monoclinic ordered Sn₀.₂Ge₀.₄Si₀.₄ (space group Cm) by LDA (remark: doubtful: the gap is so narrow that the bands may be crossed or inverted) => computed minimum vertical band gap 0.341 eV
rhombohedral AuIrSe₂ (space group R-3m) by LC-ωPBE => computed minimum vertical band gap 7.035 eV
K2TlAsF6 (space group R3) by PBEsol => computed minimum vertical band gap 4.345 eV
monoclinic Ge₂BiSbSe₅ (space group Cm), +1% strain along [100], no Poisson relaxation by PBEsol (remark: doubtful: the gap is so narrow that the bands may be crossed or inverted) => computed minimum vertical band gap 0.223 eV
orthorhombic ordered Cd₀.₅Hg₀.₅S₀.₅Te₀.₅ (space group Pmm2) by r2SCAN (remark: doubtful: the gap is so narrow that the bands may be crossed or inverted) => computed minimum vertical band gap 0.074 eV
rhombohedral LaScIn₂O₆ (space group R-3), [11-20] axis strained uniaxially by +0.8% by HSE06 => computed minimum vertical band gap 4.495 eV
LiNbO3-type MgTiO₃, +2% (10-10) biaxial strain, out-of-plane dimension fixed by DD-r²SCANH => computed minimum vertical band gap 6.037 eV; vs experimental value: unstrained MgTiO3 (geikielite, R-3): band gap 3.7 eV
CdP2 (space group Pna21) by DSH => computed minimum vertical band gap 2.452 eV; vs experimental value: CdP2 (P43212): band gap 2.02 eV (single crystal, 293 K)
trigonal ordered Ba₀.₅Ca₀.₅AgAs (space group P-3m1), under biaxial strain of +1% in the (11-20) plane by revPBE0+SOC => computed minimum vertical band gap 0.967 eV, strain energy per atom 1.500 meV per atom, mean in-plane stress σ_∥ (positive = tensile) 0.919 GPa
tetragonal BeO (space group P4₂/mnm), under biaxial strain of +2.4% in the (001) plane by r2SCAN => computed minimum vertical band gap 7.720 eV; vs experimental value: unstrained BeO (P63mc): band gap 10.4 eV
wurtzite MgTe, [11-20] axis strained uniaxially by -3% by DD-PBE0 => computed minimum vertical band gap 3.573 eV; vs experimental value: unstrained MgTe (β, wurtzite, P63mc): band gap 3.49 eV (direct)
K2SF4Cl2 (space group I4/m) by HSE06 => computed minimum vertical band gap 3.007 eV, hole eff. mass (directional harmonic avg.) 1.454 m_e
orthorhombic CaAgAsO₄ (space group Cmcm) by optB88-vdW => computed minimum vertical band gap 2.078 eV
solid hydrogen peroxide (HO), under biaxial strain of +0.8% in the (110) plane by HSE06+D3 => computed minimum vertical band gap 7.306 eV, strain energy per atom -0.168 meV per atom, mean in-plane stress σ_∥ (positive = tensile) 0.330 GPa
monoclinic Ga₄SiO₈ (space group C2/m), under biaxial strain of +3% in the (001) plane by PBEsol => computed minimum vertical band gap 2.192 eV
tetragonal GeSi₂ (space group I4₁/amd), P = 1 GPa by vdW-DF-C09 => computed minimum vertical band gap 0.410 eV
orthorhombic ordered Ga₀.₈Al₀.₂Sb₀.₆As₀.₄ (space group Imm2) by evGW@r²SCAN => computed minimum vertical band gap 1.225 eV
monoclinic ordered SnS₀.₅Se₀.₅Te (space group C2) by PBEsol => computed minimum vertical band gap 0.469 eV
monoclinic ordered BeCdZn₀.₅Hg₀.₅S₃ (space group Cm), applied [100]–[010] shear of +0.75% by PBEsol => computed minimum vertical band gap 1.281 eV
tetragonal BeCdO₂ (space group I-42d), P = 1.5 GPa by TPSSh => computed minimum vertical band gap 2.408 eV
In3GaP4 (space group Pmm2) by LDA => computed minimum vertical band gap 0.492 eV; vs experimental value: In0.75Ga0.25P (P63mc): band gap 1.6 eV (nanostructure, 10 K, photoluminescence assigned to band-to-band emission)
InGa5As6 (space group P31m), +1.5% uniaxial strain along [11-20] by HSE06 => computed minimum vertical band gap 0.889 eV, strain energy per atom 1.880 meV per atom, stress along the uniaxial loading direction (positive for tension) 1.684 GPa
Pb4HgSTe4 (space group R3m) by HSE06 => computed minimum vertical band gap 1.274 eV, hole eff. mass (directional harmonic avg.) 0.260 m_e
orthorhombic PbZnS₂ (space group Pmn2₁) by HSE06 => computed minimum vertical band gap 2.893 eV
tetragonal Cs₂AuH₅ (space group I4mm) by MGGAC => computed minimum vertical band gap 1.952 eV
RbNbO3 (space group R3m), on the lattice of KNbO3 by PBEsol => computed minimum vertical band gap 2.838 eV
triclinic SrScF₅ (space group P-1), in the SrAuF₅ lattice by evGW0@PBEsol => computed minimum vertical band gap 9.201 eV
tetragonal CsRbGeBr₄ (space group I4mm), under biaxial strain of -2% in the (110) plane by HSE06 => computed minimum vertical band gap 1.627 eV
cubic ordered Hg₀.₂₅Mg₀.₇₅Se (space group P-43m) by HSE06 => computed minimum vertical band gap 2.293 eV, hole eff. mass (directional harmonic avg.) 0.421 m_e
Al3PAsSb (space group C222), -2% uniaxial strain along [010] by HSE06 => computed minimum vertical band gap 1.801 eV
Li3AgCl4 (space group R3m), -1% biaxial strain in the (0001) plane by DD-PBE0 => computed minimum vertical band gap 6.024 eV
hexagonal GeC (space group P-6m2), under biaxial strain of -1% in the (0001) plane by TM => computed minimum vertical band gap 1.648 eV